Simulation summary

crystal; symmetry; system; functional; theoretical band gap [eV]; expt.
ordered ScIn0.5Ga0.5O3; R3; 33% unlike-species pairs, R3 ordering; TPSS; 3.19; -
CuNiLa2; P4/mmm; -; hybrid DFT (HSE06); 0.00; -
Rb2SrCdAs2; P-4m2; -; hybrid DFT (HSE06); 1.08; -
ordered CsCd0.5Zn0.5F3; I4/mmm; -; RS-DDH; 7.46; -
MnTlAgTe2; F222; -; hybrid DFT (HSE06); 1.24; -
2H-TaS2; P63/mmc; -; HSEsol+SOC; 0.00; -
Ga5N4As; R3m; -; DFT-LDA; 0.00; -
ordered Ta0.5Nb0.5B2; Cmmm; -; DFT (PBEsol); 0.00; -
GaCu2AgTe4; Amm2; -; DFT (PBEsol); 0.00; -
Ta2BaSe2S4; Cm; at 0.5 GPa; DFT (PBEsol); 0.90; -
β-CuCNS; R3m; uniaxial strain ∥ [11-20]: -0.8%; hybrid DFT (HSE06); 3.56; unstrained CuCNS (beta, hexagonal (rhombohedral), R3m): band gap 3.6 eV (powder, UV-visible absorption)
Ga2Ge2Te7; C2/m; lattice parameters set to Sc2Ge2Te7 values; DFT (r2SCAN); 0.00; -
HfTi4N5; Immm; -; DFT-LDA; 0.00; -
niobium monoxide (NbO); Pm-3m; +2.25% shear deformation between [001] and [110]; SCAN; 0.00; unstrained NbO (Pm-3m): band gap 0 eV (a metal, no gap)
SnIn2Pd6Sb; P-6m2; -; hybrid DFT (HSE06); 0.00; -
InB3P3As; Cm; -; hybrid DFT (HSE06); 0.51; -
HfFe2O; Cmmm; spins up-up-down; DFT (r2SCAN); 0.00; -
copper zinc germanium sulfide (Cu2ZnGeS4); Ama2; biaxially strained by -3% in the (001) plane; DFT (r2SCAN); 0.69; unstrained Cu2ZnGeS4 (wurtz-stannite, Pmn21): band gap 2.25 eV (direct)
Cu3W; Immm; -; TPSS; 0.00; -
Ga2Mg2S5; P-3m1; biaxially strained by +1% in the (0001) plane; HSE06+D3; 2.33; -
NiCo3Ti2SiGe3; P1; -; hybrid DFT (HSE06); 0.00; -
Al2Zn2Ti2Hf; C2/m; biaxially strained by +2.25% in the (001) plane; rMS-RPBEl; 0.00; -
SnSi7; P-4m2; on the lattice of GeSi7; DFT (r2SCAN); 0.31; -
Al4CuNb5; P4/mmm; -; BEEF-vdW; 0.00; -
ReVSe2Te2; P-6m2; lattice parameters set to MoReSe2Te2 values; rev-vdW-DF2; 0.00; -
YCO; C2/m; -; optB88-vdW; 3.07; -
NiPd2Sb4; R-3m; -; hybrid DFT (HSE06); 0.00; -
KZnBi; P4/nmm; -; PBEsol+D3(BJ); 0.00; -
Li5PTe; P4/mmm; -; hybrid DFT (HSE06); 1.76; -
Bi2Cd2Sr; P-3m1; -; MS2; 0.00; -
KRbSe2O8F2; P1; -; HSEsol; 5.17; -
AlZn4Rh5; P4/mmm; -; HSE12+SOC; 0.00; -